With HSE, we obtain for tetragonal Sc₂GaAlN₄ (space group #123) (P = 3 GPa) a calculated lowest direct bandgap of 1.920 eV. Calculations on trigonal ordered Sc₀.₅Al₀.₅N (space group #156) ((112̄0) biaxial strain, ε = +1%) with r²SCAN yield a calculated lowest direct bandgap of 3.501 eV. Calculations on trigonal NaSrInF₆ (space group #149) (P = 5 GPa) with HSEsol yield a calculated lowest direct bandgap of 7.959 eV. Calculations on trigonal Mg₂PbS₃ (space group #164) ((0001)-plane biaxial strain: +2%, cell clamped out of plane) with HSE yield a calculated lowest direct bandgap of 2.442 eV. Calculations on trigonal CdHgBe₂Te₄ (space group #156) with evGW0@r2SCAN yield a calculated lowest direct bandgap of 1.528 eV. Calculations on In2Al2PSb3 (space group P-4m2) with HSE yield a calculated lowest direct bandgap of 1.108 eV. As measured, ZrO2 (tetragonal, P42/nmc) has a smallest direct gap of 5.87 eV (film, nanostructure, 5 nm layers in Al2O3 nanolaminate, Al2O3 absorption subtracted, optical transmission and reflection). Calculations on ZrO2 (space group P42/nmc) (+2% biaxial strain in the (100) plane, other dimensions held) with evGW0@PBEsol yield a calculated lowest direct bandgap of 6.013 eV. With HSE, we obtain for tetragonal SnSi₂ (space group #141) ((001) biaxial strain, ε = -1.5%) a calculated lowest direct bandgap of 0.690 eV. With BEEF-vdW, we obtain for orthorhombic CsAuTe (space group #63) a calculated lowest direct bandgap of 1.870 eV. With evGW0@r2SCAN, we obtain for Ba2BeN2 (space group I4/mmm) (-1.5% uniaxial strain along [100]) a calculated lowest direct bandgap of 1.744 eV. Calculations on rhombohedral MgSc₂O₄ (space group #160) with WC yield a calculated lowest direct bandgap of 3.958 eV. With r²SCAN, we obtain for tetragonal ordered AlAs₀.₅Sb₀.₅ (space group #115) (uniaxial strain ε = -1.5% along [110]) a calculated lowest direct bandgap of 1.009 eV. Experimentally, Mg3N2 (anti-bixbyite, Ia-3) at ambient pressure has a band gap of 2.8 eV. With LDA, we obtain for Mg3N2 (space group R-3c) (at 16 GPa) a calculated lowest direct bandgap of 2.034 eV. Experimentally, unstrained ZnSnO3 (R-3) has a band gap of 3.7 eV (powder, optical absorption). Calculations on ilmenite ZnSnO₃ (uniaxial strain ε = +3.6% along [0001]) with GGA-PBEsol yield a calculated lowest direct bandgap of 1.452 eV. In the lab, Sb2Se3 (orthorhombic, Pnma) shows a smallest direct gap of 1.17 eV (298 K). Calculations on Sb2Se3 (space group P21/m) with HLE17 yield a calculated lowest direct bandgap of 0.625 eV. With HSE, we obtain for trigonal SrNiSO₆ (space group #149) a calculated lowest direct bandgap of 3.188 eV, a Voigt–Reuss–Hill shear modulus of 70.38 GPa, an E_Hill of 180.0 GPa, a C11 of 303.3 GPa, a C12 of 106.7 GPa and a C13 of 65.96 GPa.